Task: estimate the DFT-PBE result for ordered Hf0.5Zr0.5GeO4 in #12.
Answer: me* 0.34 m0

Q: What does DFT-PBEsol give for In2SbCl in #166 (at 2 GPa)?
A: The volumetric strain is -5.604 %.

Q: What does PBE+D3(BJ) give for WSn2TaS8 in #156?
A: The D(E) averaged from about 0.4 eV below to about 0.4 eV above EF is 0.231 states/eV per atom.

Task: estimate the rev-vdW-DF2 result for WVSe2Te2 in #156.
Answer: mean atomic volume 22.8 Å³ per atom

Q: What does DFT-PBEsol give for WAs in #186?
A: The formation enthalpy is 0.41 eV atom⁻¹.

Task: estimate the DFT-PBE result for cobalt monoaluminide in #166 (non-spin-polarized).
Answer: D(E) averaged from about 0.4 eV below to about 0.4 eV above EF 1.019 states/eV per atom

Q: What does vdW-DF-cx give for Ge6SSe2Te3 in #12 (at 6 GPa) (remark: doubtful: so small a gap may close between the k-points)?
A: The theoretical band-gap energy is 0.03 eV.

Task: estimate the SCAN result for TaNbC in #10.
Answer: D(E) averaged from about 0.2 eV below to about 0.2 eV above EF 0.253 states/eV per atom

Q: What does optB88-vdW give for IrNiSi2 in #31?
A: The formation enthalpy is -0.54 eV atom⁻¹.

Q: What does DFT-PBEsol give for hafnium monosilicide in #225 (remark: without LO-TO splitting)?
A: The highest phonon wavenumber at q = 0 (without LO–TO splitting) is 351 cm^-1.

Q: What does SevenNet-0 (machine-learned potential) give for C1b NiMnSb (at 15 GPa)?
A: The mean atomic volume is 15.1 Å³ per atom.
When NiMnSb (F-43m) at ambient pressure is measured, the volume is 17.35 Å³/atom (diffraction).

Task: estimate the PBE+D3(BJ) result for bismuth diselenide in #205.
Answer: formation enthalpy -0.10 eV atom⁻¹